Crystal & Symmetry & System & Functional & Remark & Result & lab value \\
\hline
monoclinic KAlSe$_{2}$ & No. 15 & - & PET-OMat-S+D3(BJ) (machine-learned potential) & - & bulk modulus 19 GPa & - \\
alpha-Gd$_{2}$S$_{3}$ & - & (001) face, slab thickness = 7.5 Å & PBEsol+SOC & - & net moment 2.8 μB/atom & - \\
trigonal UBi$_{2}$O$_{6}$ & No. 164 & (11$\bar{2}$0) face, slab thickness = 3.9 Å & GGA-PBEsol & - & electron affinity 4.0 eV & - \\
MoPd5 & Cmmm & (010) surface, 5.8 Å film & HSE & doubtful: it includes the strain energy of another functional's geometry & surface energy 1.3 J/m2 & - \\
monoclinic InAl$_{7}$As$_{7}$Sb & No. 8 & neutral Al$_{\mathrm{As}}$ center (site 1 of 7), 48 atoms per supercell, pure elements as reference & GGA-PBEsol & doubtful & defect formation energy 3.6 eV & - \\
trigonal ZrHf$_{2}$Se$_{6}$ & No. 162 & - & MN12-SX & - & mean electron mass 0.54 m_e & - \\
rhombohedral Ga$_{7}$P$_{2}$As$_{4}$Sb & No. 160 & Pb$_{\mathrm{Ga}}$ center (site 3 of 7), 1 of 21 replaced & r²SCAN & - & lattice constant a 4.028 Å; lattice constant c 69.68 Å; mean distance from the doped site to its 4 nearest neighbours 2.788 Å; change in volume per atom 2.126 % & - \\
tetragonal YLu$_{3}$Cu$_{4}$C$_{4}$ & No. 121 & - & HSE & - & volume 15 Å³/atom & - \\
Fe4PtNi & Pmmm & - & GGA-PBEsol & - & theoretical band gap 0.0 eV & - \\
tetragonal Cr$_{2}$Mn$_{3}$Al & No. 123 & Mo$_{\mathrm{Cr}}$ center, 1 of 8 replaced & r²SCAN & doubtful: the cells may be in different spin or electronic states, so their differences needn't come from the stated change & mean distance from the doped site to its 8 nearest neighbours 2.455 Å & - \\
monoclinic ordered Ga$_{0.5}$Al$_{0.5}$P & No. 5 & Pb$_{\mathrm{Ga}}$ center (site 3 of 3), 1 of 9 replaced & GGA-PBEsol & - & substitution energy 2.2 eV & - \\
hexagonal Ag$_{3}$Cu & No. 187 & Pt$_{\mathrm{Cu}}$ center, 1 of 9 replaced & r²SCAN & doubtful & substitution energy -0.8 eV & - \\
rhombohedral Ru$_{4}$Ir & No. 166 & (10$\bar{1}$1) face, slab thickness = 9.2 Å & BEEF-vdW & - & work function 4.8 eV & - \\
orthorhombic CoNiSi & No. 62 & - & GGA-PBEsol & - & volume 10 Å³/atom & - \\
Y3Rh2Sn & P4/mmm & (101) surface, 9.7 Å film & HISS & doubtful: it includes the strain energy of another functional's geometry & surface energy 1.4 J/m2 & - \\
trigonal Si$_{4}$CGe$_{3}$ & No. 156 & (11$\bar{2}$0) face, slab thickness = 3.7 Å & HSE & - & theoretical smallest direct gap 1.182 eV & - \\
tetragonal SmBi$_{2}$O$_{4}$Br & No. 123 & - & GGA-PBEsol & - & lattice constant a 3.891 Å; lattice constant c 9.162 Å & a = 3.908, c = 9.194 Å (diffraction) \\
orthorhombic BeZnS$_{2}$ & No. 31 & - & HSE & - & theoretical band gap 3.9 eV & - \\
trigonal BaIrGeO$_{6}$ & No. 149 & (11$\bar{2}$0) face, slab thickness = 5.1 Å & GGA-PBEsol & not the ground state & electron affinity 5.4 eV & - \\
orthorhombic PtSnSe & No. 29 & (100) face, slab thickness = 9.4 Å & optB88-vdW & doubtful: it includes the strain energy of another functional's geometry & surface energy 1.1 J/m2 & - \\
monoclinic CaRhZn & No. 12 & - & r2SCAN+D3(BJ) & - & density of states within about 0.4 eV of the Fermi level 0.522 states/eV per atom & - \\
tetragonal Ba$_{2}$TaO$_{4}$ & No. 139 & - & GGA-PBEsol & - & lowest optical phonon at the zone centre (negative if imaginary) 92.32 cm⁻¹ & - \\
ZrP2O6F2 & - & sheet & TM & - & electron affinity 3.5 eV & - \\
triclinic Ta$_{2}$NbMo$_{3}$Co$_{15}$Pt$_{3}$ & No. 1 & - & PET-OMat-S (machine-learned potential) & - & bulk modulus 230 GPa & - \\